[linear response in r²SCAN] Ti2InC (P63/mmc): electron-phonon coupling λ in r2SCAN = 0.13
[linear response in r²SCAN] Ti6C5 (C2/m): electron-phonon coupling λ in r2SCAN = 0.23
[linear response in r²SCAN] C15 CaPt₂: electron-phonon coupling λ in r2SCAN = 0.50
[linear response in r²SCAN] beta-WB (Cmcm): electron-phonon coupling λ in r2SCAN = 0.67
[linear response in r²SCAN] HfZrMo₄ (F4̄3m): electron-phonon coupling λ in r2SCAN = 0.28
[linear response in r²SCAN] HfIrSi (Pnma): electron-phonon coupling λ in r2SCAN = 0.86 [expt.: electron–phonon coupling constant 0.5685 (orthorhombic Co2Si-type, ceramic, by McMillan's formula, McMillan relation with measured Tc and Debye temperature)]
[linear response in r²SCAN] MgZnGa₂ (Pnma): electron-phonon coupling λ in r2SCAN = 0.49
[linear response in r²SCAN] YPdGa₂ (Cmcm): electron-phonon coupling λ in r2SCAN = 0.37
[linear response in r²SCAN] Heusler Ni2HfAl (Fm-3m): electron-phonon coupling λ in r2SCAN = 0.67
[linear response in r²SCAN] TaPt₃ (Pmmn): electron-phonon coupling λ in r2SCAN = 0.44
[linear response in r²SCAN] V₈Sn (I4/mmm): electron-phonon coupling λ in r2SCAN = 0.99
[linear response in r²SCAN] Lu₃Pt₄ (R3̄): electron-phonon coupling λ in r2SCAN = 0.31
[linear response in r²SCAN] Ti₂InN MAX phase: electron-phonon coupling λ in r2SCAN = 0.44
[linear response in r²SCAN] Sc₄AsS₃ (I4/mmm): electron-phonon coupling λ in r2SCAN = 0.51
[linear response in r²SCAN] LuBeGe (P6̄m2): electron-phonon coupling λ in r2SCAN = 0.34
[linear response in r²SCAN] AuCu3-type YSn3 (Pm-3m): electron-phonon coupling λ in r2SCAN = 1.30